First-principles data

| Compound | Symmetry | System | Functional | Remark | Computed band gap [eV] | measured |
|---|---|---|---|---|---|---|
| Ca₂FeCuO₄ | C2/m | at p = 4.5 GPa | r2SCAN+rVV10 | doubtful: the gap is so narrow that the bands may be crossed or inverted | 0.0 | - |
| InScTl₂Se₄ | P2/m | - | WC | - | 0.0 | - |
| CsHgNO₃Cl₂ | P6₃/mmc | (101̄0) biaxial strain, ε = +0.5% | HSE12s | - | 5.3 | unstrained CsHgNO3Cl2 (P63/mmc): band gap 3.1 eV |
| Au3BiO6 | Cmmm | - | r2SCAN+D4 | - | 0.0 | - |
| In4AlN3As2 | Cm | - | HISS | - | 0.0 | - |
| V₇Mo | P4/mmm | - | r2SCAN+SOC | - | 0.0 | - |
| Cd₃Zn₈ | C2/m | at the lattice parameters of Au₃Zn₈ | HSE | - | 0.0 | - |
| C₄H₁₀Br₂CuN₁₀ | P1̄ | - | HSEsol | - | 2.9 | - |
| LaTaN₂O | Fmmm | (100) biaxial strain, ε = +1% | r²SCAN | - | 1.0 | unstrained LaTaN2O (perovskite): optical gap 2.0 eV (powder, 298 K, diffuse reflectance onset) |
| CsUAgSe₃ | Cmcm | - | HSE | doubtful | 1.9 | - |
| La2TaPt4Si3 | P-4m2 | on the lattice of Ca2TaPt4Si3 | HSE | - | 0.0 | - |
| K₂MgBr₂Cl₂ | I4/mmm | - | GGA-PBEsol | - | 4.3 | - |
| Pb3MgSe4 | R-3m | +1.5% uniaxial strain along [1-100] | HSE | - | 0.8 | - |
| Ba₂SrWSe₆ | C2/m | - | evGW@r2SCAN | - | 0.7 | - |
| Au₅LaS₄ | P1̄ | - | GW (G0W0 from HSE06) | - | 1.6 | - |
| ZrNbC₂ | P6̄m2 | at p = 5 GPa | HSE | - | 0.0 | - |
| Al₂WO₆ | P3̄1m | - | PBEsol0 | - | 4.6 | - |
| V₂Co₃ | Cmcm | - | HSE03 | - | 0.0 | - |
| In₅Ga₃Te₄Se₄ | P3m1 | at p = 6 GPa | B1WC | - | 0.8 | - |
| MgHg₅S₂Te₄ | P3m1 | (0001) biaxial strain, ε = +2.4% | GGA-PBEsol | - | 0.0 | - |
| Hf₂Mn₂N | Cmmm | - | HSE | - | 0.0 | - |
| tetragonal CaTiO₃ perovskite | - | strained +2.25% in shear between [100] and [001] | HSE | - | 3.8 | unstrained CaTiO3 (Pnma): band gap 3.5 eV (approximate value) |
| C₁₂H₁₀P₂Te₂ | P1 | - | r2SCAN+D3(BJ) | - | 0.9 | - |
| In2Al4As5Sb | P3m1 | - | M06-SX | - | 1.2 | - |